Simulation summary

We ran AM05 on Al4GeO8 (C2/m, No. 12) (remark: doubtful: it includes the strain energy of another functional's geometry) and found that its enthalpy of formation is -2.6 eV per atom.
When a neutral fluorine interstitial defect (F_i) in Na2HgO2 (I4/mmm, No. 139) (relative to the pure elements, supercell of 25 atoms) is calculated with GGA-PBEsol (remark: doubtful: it includes the strain energy of another functional's geometry), the defect formation enthalpy ΔHf is -2.4 eV.
When a neutral W-on-Mo antisite (site 1 of 2) in WMo3Te8 (Imm2) (24-atom cell, from the pure elements) is calculated with optB88-vdW (remark: doubtful: it includes the strain energy of another functional's geometry), the defect formation enthalpy ΔHf is 0.7 eV.
We ran r2SCAN meta-GGA on CuIr (P4/mmm, No. 123) and found that its density of electronic states g(E) within roughly 0.4 eV on either side of the Fermi level is 1.285 states/eV per atom.
When the (11-20) surface of In5P3As2 (R3m, No. 160) (thickness t = 4.2 Å) is calculated with PET-OMat-S (machine-learned potential), the surface formation energy is 0.4 J m⁻².
We ran rev-vdW-DF2 on the (010) surface of ZrTiNbN3 (Imm2) (8.8 Å film) and found that its work function is 3.0 eV.
We ran GGA-PBEsol on LaPd2Ga3 (P6/mmm) and found that its density of electronic states g(E) within roughly 0.4 eV on either side of the Fermi level is 0.424 states/eV per atom.
We ran PET-OMat-S (machine-learned potential) on the (111) surface of Cu3Au-type Ni3Pt (thickness t = 8.3 Å) and found that its surface formation energy is 1.8 J m⁻².
When Cd2Hg2ZnS5 (Imm2, No. 44) is calculated with GGA-PBEsol, the average volume per atom is 24 Å³ per atom.
When a sheet of In3Ga5Se8 (Cm) (1 layer) is calculated with PBE+D3(BJ), the calculated VBM–CBM gap is 1.8 eV.
We ran GGA-PBE on the (111) surface of vacancy-ordered double perovskite Rb2TiCl6 (Fm-3m) (17.7 Å film) and found that its ionization potential is 6.7 eV.
We ran TPSS on a sheet of Bi2InSbS6 (Cm) (2 layers) (remark: doubtful) and found that its CBM depth below vacuum is 5.2 eV.
We ran GGA-PBE on neutral titanium on the iridium site (Ti_Ir) (site 2 of 2) in TiRuIr2O8 (Cmm2, No. 35) (24-atom simulation cell) and found that its density of electronic states g(E) within roughly 0.4 eV on either side of the Fermi level is 0.487 states/eV per atom.
We ran GGA-PBEsol on HfSiC2 (P3m1, No. 156) and found that its average electron effective mass is 0.84 m₀.
We ran LAK on a neutral Sb vacancy (next to 3 Al and 1 In) in In4Al2P3Sb3 (P3m1) (36-atom cell) (remark: doubtful: the moment doesn't fit the electron count, so bands are partly filled on this k-mesh) and found that its cell spin magnetic moment is 0.802 μB and its max. atomic spin moment ms is 0.082 μB.
In the lab, bulk LaVO4 (monoclinic monazite, P21/c) shows a band gap of 3.5 eV (powder). We ran r2SCAN meta-GGA on the (100) surface of tetragonal LaVO4 (I41/amd) (3.8 Å film) and found that its calculated VBM–CBM gap is 3.8 eV.
When a 2D slab of GaS (gallium(II) sulfide) is calculated with GGA-PBE, the ionization potential is 6.3 eV.
We ran PET-OMat-S+D3(BJ) (machine-learned potential) on SeS5 (C2, No. 5) and found that its modulus of rigidity (Hill average) is 10.43 GPa, its Young's modulus E in the Hill approximation is 25.76 GPa and its Poisson's ratio (Voigt–Reuss–Hill average) is 0.234.
We ran MACE-MPA-0 (machine-learned potential) on the (111) surface of L12 PdPt3 (thickness t = 11.4 Å) and found that its surface formation energy is 1.6 J m⁻².
When N substituting for O (4-fold site) in Sr2HfRuO6 (I4/m) (16.7% N) is calculated with LAK, the density of electronic states g(E) within roughly 0.4 eV on either side of the Fermi level is 0.066 states/eV per atom, the electron spin polarization in an energy window around EF is 16.44 %, the cell spin magnetic moment is 2.999 μB and the max. atomic spin moment ms is 1.827 μB.
We ran GGA-PBEsol on the (100) surface of HfZrO4 (HZO) (Pmmn, No. 59) (thickness t = 7.1 Å) and found that its average nearest-neighbor distance is 2.008 Å, its slab thickness between the outermost nuclei is 5.702 Å and its shortest nearest-neighbor distance is 1.987 Å.
We ran r2SCAN+rVV10 on the (010) surface of In3AlGaP5 (Cm, No. 8) (thickness t = 8.1 Å) and found that its CBM depth below vacuum is 4.0 eV.
We ran rev-vdW-DF2 on the (110) surface of TiCuAl2 (P4/mmm, No. 123) (thickness t = 6.0 Å) and found that its density of electronic states g(E) within roughly 0.2 eV on either side of the Fermi level is 0.779 states/eV per atom.
We ran HSE06 hybrid DFT on a neutral As-on-In antisite (next to 1 As and 3 P) in In2Ga3PAs4 (Cm) (30-atom cell) and found that its max. atomic spin moment ms is 0.001 μB.